Computed values

When MnSrSbF in P4/nmm is calculated with DFT-r2SCAN, the volume is 22.1 Å³/atom.
When WTl2O4 in C2 is calculated with DFT-r2SCAN, the formation energy is -1.76 eV/atom. Experimentally, WTl2O4 (phase not stated) has a formation enthalpy of -1159 kJ/mol, or -1.716 eV/atom (298 K).
When a thallium-on-zinc substitution in ZnH2C4O4 in C2/c is calculated with the study of a defect in HSE06 (with r2SCAN's lattice and size correction), the defect's donor level by HSE06, below the conduction-band bottom is 1.97 eV, the defect's acceptor level by HSE06, above the valence-band top is 3.00 eV and the defect's deepest level by HSE06, from the nearer band edge is 1.97 eV.
When ordered Mg0.75Cd0.25Se in P-43m is calculated with r2SCAN+rVV10, the formation energy is -1.27 eV/atom.
When MnSb2Se4 in C2/m is calculated with r2SCAN+rVV10, the formation energy is -0.47 eV/atom.
We ran DFT-r2SCAN on a (100)-oriented surface of Fe4CaB4 in P4_2/n and found that its surface energy is 2.00 J/m2.
We ran DFT-r2SCAN on CrB-type VB and found that its magnetic moment is 0.00 μB/atom.
When the (001) surface of Ba3MgSi2O8 in C2/c is calculated with DFT-r2SCAN, the surface energy is 0.90 J/m2.
When Ni13Fe3 in Im-3m is calculated with DFT-r2SCAN, the bulk modulus is 212 GPa.
We ran r2SCANh on wolframite WNiO4 and found that its volume is 10.6 Å³/atom. When WNiO4 (P2/c) is measured, the volume is 10.65 Å³/atom (diffraction).
When Ga8Te12Se3 in C2/c is calculated with the study of doping limits (r2SCAN+rVV10, against HSE06's band edges), the n-type doping limit below the conduction-band bottom is 0.49 eV.
We ran DFT-HSE06 on FeNdO3 in Pnma (remark: 4f moments left out) and found that its largest atomic moment is 3.98 μB, its magnetisation is 0.00 T and its lead of parallel spins over the best other order is -205 meV per magnetic atom. When FeNdO3 (Pnma) is measured, the ordered moment is 4.6 μB (orthorhombic perovskite, for Fe, neutron diffraction) and the saturation magnetisation is 0.0062 T (orthoferrite, weak net moment).